First-principles data

Calculations on ordered CuS0.5Se0.5 [P-6m2, no. 187] with DFT (PBEsol) (remark: doubtful: it includes the strain energy of another functional's geometry) yield a formation energy from the elements of -0.13 eV atom⁻¹.

Calculations on ordered Ge0.25Si0.75O2 [P2/m, no. 10] (+2% uniaxial strain along [100]) with rigid-ion Morse (force field) yield a strain energy Es of 3.679 meV per atom and a tension-positive uniaxial stress of 6.712 GPa.

Calculations on AuMn [Pm-3m, no. 221] with DFT (PBE) yield a volume of 16.5 A^3/atom.

With MACE-MPA-0 (machine-learned potential), we obtain for TiSi2O6 [C2] (-1% biaxial strain in the (100) plane) a volume of 15.0 A^3/atom.

With PET-MAD-S 1.6 (machine-learned potential), we obtain for ordered Zr2Ta0.5Nb0.5MoN4 [Fmm2, no. 42] (+1% biaxial strain in the (001) plane) a strain energy Es of 3.793 meV per atom and an average in-plane stress (tensile positive) of 5.414 GPa.

With SevenNet-0 (machine-learned potential), we obtain for ordered Sn0.25Ge0.75Se [Cmmm, no. 65] a G_VRH of 34.72 GPa and a Hill Young's modulus EH of 87.26 GPa.

With PET-OMat-S (machine-learned potential), we obtain for MnNiP [P-62m] (+1.6% biaxial strain in the (0001) plane) a strain energy Es of 4.178 meV per atom and an average in-plane stress (tensile positive) of 3.685 GPa.

Calculations on LiZnC12 [P6/mmm, no. 191] with GFN1-xTB (tight binding) yield a B0 of 117 GPa.

With DFT (PBE), we obtain for α-Zn3P2 (-3% uniaxial strain along [110], other dimensions held) a ⟨dNN⟩ of 2.353 Å, a smallest first-neighbour distance of zinc of 2.325 Å and a maximum first-shell Zn–neighbour separation r_max of 2.591 Å.

Calculations on a sheet of SnGeSSe3 with hybrid DFT (HSE06) (remark: doubtful) yield an EA of 5.44 eV.

With DFT (PBE), we obtain for B2AsSb [P-4m2, no. 115] a volume of 16.0 A^3/atom.

With DFT (r2SCAN), we obtain for ordered Sc0.25Ga0.25Al0.5N [Cm, no. 8] a volume of 11.7 A^3/atom.

Calculations on ordered Hf0.25Zr0.75O2 [Pmmm, no. 47] with vdW-DF-C09 yield a theoretical minimum vertical band gap of 3.474 eV.

Calculations on a sheet of Ga4TeSeS2 with SevenNet-l3i5 (machine-learned potential) yield a lowest ω_opt(Γ) (< 0 if imaginary) of 44.09 cm^-1.

Calculations on ordered In0.125Ga0.5Al0.375Sb [R3m, no. 160] with PET-MAD-S 1.6 (machine-learned potential) yield a lowest ω_opt(Γ) (< 0 if imaginary) of 22.09 cm^-1.

With DFT (PBEsol), we obtain for Sc2TiGeO7 [Cmc21] a theoretical minimum vertical band gap of 3.225 eV.

With DFT (PBEsol), we obtain for GaAl5P3As3 [P3m1] (+2% biaxial strain in the (0001) plane, other dimensions held) (remark: doubtful) a ⟨ε∞⟩ of 9.586 and a direction-averaged n(0) of 3.096.

Calculations on Nb3MoO8 [Cmmm, no. 65] (-3% biaxial strain in the (100) plane, other dimensions held) with DFT (PBEsol) yield a net magnetization of 0.06 μ_B/atom.

With LAK, we obtain for CdSiNSb [P3m1, no. 156] (at 1 GPa) a volume of 21.9 A^3/atom.

With DFT (PBEsol), we obtain for TaW2Mo2C5 [P3m1, no. 156] a density of states within about 0.4 eV of the Fermi energy of 0.290 states/eV per atom.

Calculations on Co5PdNi4 [P3m1, no. 156] (-1.5% biaxial strain in the (0001) plane) with SevenNet-0 (machine-learned potential) yield a volume of 11.2 A^3/atom.

With DFT (PBE), we obtain for Cu3TaAs2I2 [Cmm2, no. 35] (+1.5% biaxial strain in the (010) plane) a harmonic mean of the directional hole effective masses of 0.432 m0.

With LAK, we obtain for cubic BaZrO3 [Pm-3m, no. 221] a theoretical minimum vertical band gap of 4.067 eV. Experiment gives it a smallest direct gap of 4.89 eV (cubic perovskite, UV-visible transmittance).

With GLLB-SC, we obtain for ordered Hf0.5Zr0.5Cl4 [P2, no. 3] a theoretical band-gap energy of 6.09 eV.

Calculations on ZrSnS3Se [P3m1, no. 156] with PBE+D3(BJ) yield a formation energy from the elements of -1.02 eV atom⁻¹.

With PET-OMat-S (machine-learned potential), we obtain for CrRu3Si4 [R3, no. 146] a lowest ω_opt(Γ) (< 0 if imaginary) of 146.1 cm^-1.

Calculations on ordered BaZr0.5Ti0.5O3 [Amm2, no. 38] (+2% biaxial strain in the (100) plane) with rigid-ion Morse (force field) (remark: doubtful) yield a volume of 14.2 A^3/atom.

With DFT (LDA), we obtain for MnFeSeTe [Pmm2, no. 25] a volume of 19.0 A^3/atom.

Calculations on rock-salt ScN (+3% biaxial strain in the (001) plane) with DFT (PBE) yield a lowest ω_opt(Γ) (< 0 if imaginary) of 175.5 cm^-1.

With DFT (PBEsol), we obtain for Y3Cu2 [P6_3/m, no. 176] (+1% biaxial strain in the (11-20) plane) a lattice parameter c of 4.796 Å, a ρ of 5.628 g/cm³, a ⟨dNN⟩ of 2.754 Å, a smallest first-neighbour distance of yttrium of 2.835 Å, a maximum first-shell Y–neighbour separation r_max of 3.629 Å and a (11-20) out-of-plane strain of -1.334 %.

With PET-OMAD-S (machine-learned potential), we obtain for CdPt2 [Fd-3m, no. 227] a longitudinal sound velocity vl (polycrystalline) of 3.895 km/s, a vt (polycrystal) of 1.703 km/s and a Debye temperature from elastic wave velocities of 222.0 K.

With DFT (PBEsol), we obtain for ordered Ba0.5Sr0.5Hf0.5Ti0.5O3 [P4/nmm, no. 129] a B0 of 174 GPa.